Q: What does EAM (force field) give for Al₄Ni₂W₃ (C222) (P = 2.5 GPa)?
A: The volume is 15.7 Å³ per atom.

Task: estimate the PBE result for ordered LiCa₂Hg₀.₅Cd₀.₅ (R3̄m) (remark: without LO-TO splitting).
Answer: highest zone-center phonon frequency 267 cm⁻¹

Q: What does rev-vdW-DF2 give for HfSe₄Sn (P3̄m1)?
A: The volume is 26.3 Å³ per atom.

Q: What does HSE06 give for an isolated sheet of BiSb₂ScTe₆?
A: The calculated band gap is 1.29 eV.

Q: What does PBE+D3(BJ) give for ordered WS₁.₅Se₀.₅ (P3m1)?
A: The calculated smallest direct gap is 1.448 eV.

Task: estimate the LDA result for klockmannite CuSe (P6₃/mmc) ((0001) biaxial strain, ε = +2.4%).
Answer: density of states within about 0.4 eV of the Fermi level 0.361 states/eV per atom, energy relative to the unstrained cell 14.60 meV/atom and mean in-plane stress, positive in tension 4.939 GPa

Task: estimate the PBE0 result for AlN₃ScY (P3m1).
Answer: calculated smallest direct gap 3.369 eV

Q: What does PBE give for N₅NbTi₄ (C2/m)?
A: The density of states within about 0.2 eV of the Fermi level is 0.433 states/eV per atom.

Q: What does PBE+D3(BJ) give for I₆TiV (P3̄1m) (-0.5% uniaxial deformation along [0001])?
A: The net magnetic moment is 0.32 μB per atom.

Q: What does PBEsol give for TiSi2O6 (C222)?
A: The calculated band gap is 4.25 eV.

Q: What does PBEsol give for FeNi₂ (I4/mmm) ((001) biaxial strain, ε = +2.4%)?
A: The volume is 10.9 Å³ per atom.

Q: What does PBE give for beta-ClCu ((0001) biaxial strain, ε = -1%) (remark: without LO-TO splitting)?
A: The highest zone-center phonon frequency is 253 cm⁻¹.
As measured, unstrained ClCu (F-43m) has a highest zone-centre phonon of 173 cm⁻¹ (single crystal, 80 K, Raman).

Q: What does HSE06 give for Cu₂GaO₄Sc (P3̄m1) ((0001)-plane biaxial strain: +3%, cell clamped out of plane)?
A: The calculated smallest direct gap is 2.965 eV.

Task: estimate the PET-OMat-S (machine-learned potential) result for C₂N₂S₂Sr (C2/c).
Answer: volume 20.0 Å³ per atom
Experimentally, it has a volume of 19.12 Å³/atom (diffraction).

Q: What does PBEsol give for alpha-ClCs (Pm3̄m) ((111) biaxial strain, ε = +1%)?
A: The volume is 33.9 Å³ per atom.
Experimentally, unstrained ClCs (Pm-3m) has a volume of 34.84 Å³/atom (diffraction).

Task: estimate the vdW-DF-cx result for PtSTe (P3m1).
Answer: calculated band gap 0.00 eV

Task: estimate the rSCAN result for Pb₅SiSn₂ (P3m1) (remark: doubtful: it includes the strain energy of another functional's geometry).
Answer: formation energy 0.26 eV per atom

Task: estimate the GFN1-xTB (tight binding) result for ordered Ge₀.₂₅Si₀.₇₅C (Cm).
Answer: hole mass (harmonic mean over directions) 1.008 m_e

Q: What does LDA give for ordered Al₀.₅Ga₀.₅ (P4/mmm) (P = 4 GPa)?
A: The mean Fermi velocity is 15.41 10⁵ m/s.

Q: What does r2SCAN give for N₃TaW₂ (P6̄m2) (+2% [0001] uniaxial strain, lateral dimensions fixed)?
A: The calculated band gap is 0.00 eV.

Task: estimate the PET-OMAD-S (machine-learned potential) result for Ta3Mo (P4/mmm) (-1.5% biaxial strain in the (001) plane).
Answer: volume 16.8 Å³ per atom

Task: estimate the GFN1-xTB (tight binding) result for ordered MoS₀.₂₅Se₁.₇₅ (P3m1) ((0001)-plane biaxial strain: -1.5%, cell clamped out of plane) (remark: doubtful: it relaxed to a cell whose proportions differ from the given one's by over 8%).
Answer: hole mass (harmonic mean over directions) 1.457 m_e, energy relative to the unstrained cell 4.552 meV/atom and mean in-plane stress, positive in tension -2.517 GPa

Q: What does PBE0@PBE give for ordered In₀.₂₅Ga₀.₂₅Al₀.₅N (P4̄2m)?
A: The calculated band gap is 3.76 eV.

Task: estimate the LDA result for CoMnPdPt (Pmmm).
Answer: formation energy -0.02 eV per atom

Task: estimate the PBE result for MgCu2-type Al₂Sr.
Answer: bulk modulus 48 GPa

Task: estimate the PBEsol result for Cs2AuPBr6 (P4/mmm).
Answer: formation energy -1.01 eV per atom

Task: estimate the SevenNet-l3i5 (machine-learned potential) result for Al₂LaO₆Y (P3̄m1).
Answer: formation energy -3.15 eV per atom

Task: estimate the LDA result for thiospinel Co₂NiS₄.
Answer: density of states within about 0.4 eV of the Fermi level 0.517 states/eV per atom

Task: estimate the PBEsol result for ferberite (FeO₄W) (P2/c) (+2% uniaxial deformation along [001]).
Answer: net magnetic moment 0.67 μB per atom

Q: What does revPBE give for a sheet of BiSbSTe2?
A: The calculated band gap is 0.86 eV.

Q: What does MACE-MPA-0 (machine-learned potential) give for InGaNSb (Pmm2) (remark: doubtful: it relaxed to a cell whose proportions differ from the given one's by over 8%; without LO-TO splitting)?
A: The highest zone-center phonon frequency is 441 cm⁻¹.

Task: estimate the MACE-MPA-0 (machine-learned potential) result for AsCdTb (P6̄m2) (remark: without LO-TO splitting).
Answer: highest zone-center phonon frequency 190 cm⁻¹